Computed values

DFT (PBEsol) gives the (112̄0) facet of CoAg intermetallic in No. 187 (6.7 Å thick) an average nearest-neighbor distance of 2.440 Å, a film thickness (nucleus to nucleus) of 5.717 Å and a shortest interatomic distance of 2.205 Å.
DFT (PBE) predicts that the ordered Cd₀.₈Hg₀.₂S₀.₂Se₀.₈ (112̄0) surface in No. 160 (8.6 Å thick) has a computed minimum direct energy gap of 1.314 eV.
HSE06@PBE gives neutral interstitial Cd in ordered Mg₀.₇₅Cd₀.₂₅Te in No. 215 (32-atom supercell) a computed largest E_g near the Fermi energy of 1.074 eV and a computed gap between the highest occupied and lowest unoccupied levels of 0.970 eV. In the lab, Mg0.75Cd0.25Te (alloy, F-43m) shows a band gap of 2.8 eV (film).
DFT (PBEsol) predicts that the (100) facet of CeCu₂Ge₂ (cerium copper germanide) in No. 139 (6.2 Å thick) has a surface energy σ of 1.63 J m⁻².
DFT (PBEsol) predicts that Bi on the Zr site in cubic barium zirconate (on 1 of 8 sublattice sites) (remark: doubtful) has a M_tot per cell of 0.407 μB and a largest single-site spin moment (m_max) of 0.088 μB.
DFT (PBE) gives the (100) facet of HfSnO₄ (hafnium tin oxide) in No. 65 (13.7 Å thick) a surface energy σ of 0.88 J m⁻².
DFT (PBE) predicts that CoCu3 in Pm-3m has a magnetization M of 0.33 Bohr magnetons per atom.
DFT (PBE) gives the (001) surface of rock-salt HfN in Fm-3m (6.8 Å film) an average nearest-neighbor distance of 2.213 Å, a film thickness (nucleus to nucleus) of 4.743 Å and a shortest interatomic distance of 2.143 Å.
DFT-LDA gives S on the Br site in a sheet of MoAsBr (on 1 of 12 sublattice sites) (remark: doubtful) a M_tot per cell of 0.000 μB and a largest single-site spin moment (m_max) of 0.000 μB.
DFT (PBE) gives the (001) surface of MnP-type NiSi in Pnma (8.4 Å film) a computed electronic band gap of 0.00 eV. In the lab, bulk NiSi (Pnma) shows a band gap of 0 eV (metallic, no gap).
HSE06@PBE gives double perovskite strontium magnesium tungstate in No. 87 a computed electronic band gap of 4.75 eV. Experimentally, it has a band gap of 3.6 eV (powder, diffuse reflectance).
PBE+D3(BJ) gives the (100) facet of AlGa₂N₃ (aluminum gallium nitride) in No. 44 (7.9 Å thick) (remark: doubtful: it includes the strain energy of another functional's geometry) a surface energy σ of 2.36 J m⁻².
HSE06@PBE predicts that ordered Cd₀.₆Zn₀.₄Se₀.₈Te₀.₂ in No. 8 has a computed minimum direct energy gap of 1.371 eV.
DFT (PBEsol) gives Si substituting for Ge (10-fold site) in MoGe2 in Pnma (6.25% Si) an average DOS within approximately ±0.4 eV of the Fermi level of 0.144 states/eV per atom.
SevenNet-l3i5 (machine-learned potential) gives the tin dioxide (101̄0) surface in No. 152 (10.6 Å thick) a surface energy σ of 0.20 J m⁻².
DFT (PBE) gives WTiN₂ (tungsten titanium nitride) in No. 164 an average DOS within approximately ±0.4 eV of the Fermi level of 0.282 states/eV per atom.
MACE-MPA-0 (machine-learned potential) predicts that Si2As3PO14 in P1 has a formation energy of -1.81 eV per atom.
HSE06 hybrid DFT gives Ga₂AlAs₃ (gallium aluminum arsenide) in No. 156 a computed electronic band gap of 1.61 eV.
DFT-LDA gives ordered Hf₀.₅Ti₀.₅Ge₀.₅Si₁.₅ in No. 5 an average DOS within approximately ±0.4 eV of the Fermi level of 0.359 states/eV per atom.
DFT (PBE) predicts that a neutral vacant Ag site in silver perrhenate in No. 88 (48-atom supercell, elemental reference states) has an energy of formation of 1.31 eV.
r2SCAN meta-GGA gives a neutral vacant Cl site in matlockite-type BaFCl (24-atom supercell, elemental reference states) (remark: doubtful: it includes the strain energy of another functional's geometry) an energy of formation of 4.90 eV.
rev-vdW-DF2 predicts that WSSe in No. 44 (remark: doubtful) has an average electron effective mass of 0.50 mₑ.
RPBE gives HfZrSi2 in P21/m an average DOS within approximately ±0.2 eV of the Fermi level of 0.252 states/eV per atom.
rev-vdW-DF2 gives Sn₂PtS₅Se in No. 156 a computed largest E_g near the Fermi energy of 0.504 eV and a computed gap between the highest occupied and lowest unoccupied levels of 0.504 eV.